With r2SCAN, we obtain for Ti3Si3N8 [No. 174] a hole mass (harmonic mean over directions) of 1.765 m_e.
With vdW-DF-cx, we obtain for In4C2Sn [No. 160] a volume of 21.8 Å³/atom.
When SrNbO3 (Pnma) at ambient pressure is measured, the volume is 13.07 Å³/atom (diffraction). With PBEsol, we obtain for cubic perovskite SrNbO3 (external pressure of 5 GPa) a volume of 12.7 Å³/atom.
Calculations on spinel MnO2 (non-spin-polarized) with PBEsol yield an energy relative to the ferromagnetic start of 1014 meV per Mn atom.
Calculations on CuGaS2 [No. 156] with PBEsol (remark: doubtful) yield a density of states within about 0.2 eV of the Fermi level of 0.103 states/eV per atom.
As measured, HfO2 (phase not stated) has a density of 10.2 g/cm³. With PBEsol, we obtain for HfO2 [No. 87] a density of 8.301 g/cm³, a mean distance to the nearest neighbour of 1.977 Å, a lattice constant a of 9.207 Å, a lattice constant c of 3.974 Å and a mean distance from the Hf site to its 5 nearest neighbours of 2.050 Å.
As measured, Na0.5Bi0.5TiO3 (alloy, R3c) has an optical gap of 3.03 eV (ceramic, direct-gap Tauc extrapolation, UV-visible Tauc plot). With HSE06, we obtain for NaBiTi2O6 [C2/m] a computed smallest direct gap of 4.122 eV.
Measurements on In (face-centred tetragonal, I4/mmm) find a density of 7.3 g/cm³ (293.2 K). Calculations on In [No. 225] with PBEsol yield a lattice constant a of 4.674 Å, a density of 7.470 g/cm³ and a mean distance to the nearest neighbour of 3.305 Å.